Computed values

1. Nb$_{5}$Pd (space group Cmmm), +2% equibiaxial strain in (010): PET-OMat-S (machine-learned potential) strain energy E$_{s}$ 8.547 meV per atom, average in-plane stress (tensile positive) 3.849 GPa
2. Sc$_{2}$NiAl$_{8}$ (space group P4/mmm): MACE-MPA-0 (machine-learned potential) (remark: without LO-TO splitting) maximum zone-center phonon frequency (no LO-TO splitting) 351 cm-1
3. MgZn2Te3 (space group Cmc21): DFT-PBEsol E$_{form}$ -0.5 eV per atom
4. Sr$_{2}$PtO$_{4}$ (space group Cmmm): DFT-PBEsol effective mass of electrons 1.61 m_e
5. MgAs$_{2}$ (space group I4$_{1}$22): DFT-r2SCAN effective mass of electrons 0.16 m_e
6. TiClI$_{3}$ (space group P6$_{3}$mc): HSE06+D3 wavenumber of the lowest-lying optical phonon at the Brillouin zone centre (negative if imaginary) 12.17 cm-1
7. RhAg4 (space group I4/m), +1.2% uniaxial strain along [001]: DFT-r2SCAN (remark: without LO-TO splitting) maximum zone-center phonon frequency (no LO-TO splitting) 171 cm-1
8. Pb$_{5}$Se$_{4}$Te (space group R-3m), (0001) biaxial strain, ε$_{∥}$ = +2%, ε$_{⊥}$ = 0: GFN1-xTB (tight binding) (remark: without LO-TO splitting) maximum zone-center phonon frequency (no LO-TO splitting) 183 cm-1
9. Co$_{3}$Ni (space group Pm-3m), under 1.5 GPa: revTPSS average volume per atom 10 Å³ per atom
10. Sc$_{2}$O$_{3}$ (space group C2/m): r2SCAN+D3(BJ) E$_{form}$ -3.8 eV per atom; vs observed: Sc2O3 (Ia-3): formation enthalpy = -1906.7 kJ/mol (298 K)
11. NaMgHgSb (space group F-43m): PBEsol+D3 computed lowest direct bandgap 0.424 eV
12. Cd$_{2}$MgZn$_{3}$S$_{6}$ (space group P1): MVS computed lowest direct bandgap 2.969 eV
13. Y$_{4}$ScAlN$_{6}$ (space group C2/m): DFT-r2SCAN effective mass of electrons 0.27 m_e
14. RuNiAl$_{2}$ (space group Fm-3m): DFT (LDA) electronic density of states near the Fermi level (within about 0.2 eV) 0.404 states/eV per atom, avg. Fermi velocity v$_{F}$ 4.545 10⁵ m/s
15. CdZn$_{3}$S$_{2}$Se$_{2}$ (space group Amm2): DD-RSH-CAM computed energy gap 2.8 eV
16. Ba$_{2}$Cu$_{2}$CoO$_{2}$S$_{2}$ (space group I4/mmm): DFT-r2SCAN wavenumber of the lowest-lying optical phonon at the Brillouin zone centre (negative if imaginary) 55.47 cm-1
17. zinc-blende AlP (space group F-43m): SCAN computed energy gap 1.9 eV; vs observed: band gap = 2.45 eV (300 K, indirect absorption edge)
18. PbCdSn2Se4 (space group P2/m), +1.5% uniaxial strain along [100]: DFT-HSE06 computed energy gap 0.0 eV
19. Zr$_{3}$S$_{4}$Se$_{2}$ (space group P3m1): r2SCAN+D3(BJ) computed lowest direct bandgap 1.351 eV
20. AlBNAs (space group R3m), -2% equibiaxial strain in (11-20): DFT-HSE06 computed lowest direct bandgap 1.575 eV
21. HfTi$_{2}$SiO$_{8}$ (space group Cmm2), under 4.5 GPa: DFT-HSE06 largest Ti–ligand distance in the first coordination shell 2.022 Å, volumetric change -1.753 %
22. LaNi$_{2}$P$_{2}$ (space group I4/mmm), (001) biaxial strain, ε$_{∥}$ = +2%, ε$_{⊥}$ = 0: v2-sregTM electronic density of states near the Fermi level (within about 0.2 eV) 0.442 states/eV per atom
23. monoclinic As$_{2}$Se$_{3}$, +1.5% equibiaxial strain in (010): rVV10 computed lowest direct bandgap 1.179 eV; vs observed: unstrained As2Se3 (phase not stated): smallest direct gap = 2.2 eV (single crystal, optical absorption and photoconduction)
24. SiC (space group P4$_{2}$/mnm), -2% [100] uniaxial strain: DFT-PBEsol (remark: without LO-TO splitting) maximum zone-center phonon frequency (no LO-TO splitting) 912 cm-1; vs observed: unstrained SiC (3C (zinc blende), F-43m): highest zone-centre phonon = 797.5 cm⁻¹ (292 K, FTIR reflectance)